ZrWMo2S8 in P-6m2, Re substituting for Mo, 1 in 6 by DFT (PBEsol) → electronic DOS in a window of about ±0.4 eV centered on the Fermi energy 0.269 states/eV per atom
tetragonal KN3 in I4/mcm by DFT (r2SCAN) → cell volume per atom 16.2 Å³ per atom; vs experiment: volume 16.62 Å³/atom (diffraction)
PtAu2Zn in I-4m2, No. 119, substitutional Mn on the Pt site, 1-in-8 replacement by PBEsol+DMFT → maximum long-time d-shell magnetic moment in the paramagnetic phase 3.698 μ_B, largest instantaneous d-shell magnetic moment 3.792 μ_B
YAuAgAl in F-43m, No. 216, neutral Y-on-Au antisite defect, 32 atoms/cell by DFT (r2SCAN) → mean outward displacement of first-shell atoms from the defect site 0.131 Å, maximum atomic displacement in the host lattice 0.161 Å
ScNb2B4 in Immm, No. 71, (010) surface plane, 6.7 Å thick film by r²SCAN+rVV10 → work function 4.32 eV
Ti6NbVCo8 in I4/mmm, No. 139 by v2-sregTM → electronic DOS in a window of about ±0.4 eV centered on the Fermi energy 0.719 states/eV per atom, spin polarization P close to the Fermi level 58.81 %, max. atomic spin moment ms 1.254 μ_B
TiNi2Si3 in I4/mmm, No. 139 by TM → electronic DOS in a window of about ±0.4 eV centered on the Fermi energy 0.454 states/eV per atom
In3PAs2 in P-3m1, (10-10) surface, 3.4 Å film by MS-B86bl (remark: doubtful: it includes the strain energy of another functional's geometry) → specific surface energy 0.42 J m-2
CaZnGe in P6_3/mmc, No. 194, (11-20) surface plane, 6.4 Å thick film by DFT (PBEsol) (remark: doubtful) → electronic DOS in a window of about ±0.2 eV centered on the Fermi energy 0.600 states/eV per atom
Hf2TiS5Se in Cm, No. 8, sheet, layer count 1 by r²SCAN+rVV10 → computed VBM–CBM gap 0.76 eV
LaGa3Al4O12 in Cm, No. 8 by DFT (PBEsol) → reciprocal of the direction-averaged inverse hole effective mass 2.836 m_e, highest phonon frequency at q = 0 for the cell used in the calculation 842.8 cm^-1
InGaAl2P2As2 in Cm, No. 8 by r²SCAN+rVV10 → cell volume per atom 22.7 Å³ per atom
Na3Sr3P2Sb in P-62m, No. 189 by DFT (r2SCAN) → reciprocal of the direction-averaged inverse hole effective mass 0.432 m_e
MgCr5S8 in I-4m2, neutral Mg interstitial, 28-atom cell by HISS → total spin moment per cell 34 μ_B, max. atomic spin moment ms 3.708 μ_B
FeCo4Ni8 in C2/m, (100) surface, 11.6 Å film by DFT-LDA (remark: doubtful: it includes the strain energy of another functional's geometry) → specific surface energy 3.49 J m-2
TaMoSe4 in Pm, No. 6 by PBEsol+DMFT → maximum long-time d-shell magnetic moment in the paramagnetic phase 0.182 μ_B, largest instantaneous d-shell magnetic moment 1.778 μ_B, quasiparticle mass renormalization 1.085
Li4MgZnCd2As4 in I-42m by hybrid DFT (HSE06) → formation energy per atom -0.66 eV per atom
NiAs-type CoSb in P63/mmc, Ga substituting for Sb, 1 in 16 by r²SCAN+SOC (remark: doubtful: it includes the strain energy of another functional's geometry) → substitutional energy 0.31 eV
K2LiBO3 in P1, P substituting for O (site 3 of 3), 1 in 18 by DFT (r2SCAN) → substitutional energy 5.86 eV
PbSe2 in Pa-3, No. 205, (110) surface plane, 7.6 Å thick film by DFT (r2SCAN) → work function 4.81 eV
EuCuOSe in P4/nmm, No. 129 by PET-OMat-S (machine-learned potential) → cell volume per atom 18.1 Å³ per atom
SrTa4O11 in P6322, Mo substituting for Ta (site 2 of 2), 1 in 8 by MS0 (remark: doubtful: it includes the strain energy of another functional's geometry) → substitutional energy 3.62 eV
Ti4MoIr5 in P4/mmm, No. 123 by DFT-LDA → electronic DOS in a window of about ±0.2 eV centered on the Fermi energy 0.968 states/eV per atom
pyrochlore La2Zr2O7, substitutional Si on the O site (next to 4 La), 1-in-28 replacement by hybrid DFT (HSE06) → computed widest DOS gap near the Fermi level EF 2.914 eV, computed energy gap between occupied and unoccupied states 2.290 eV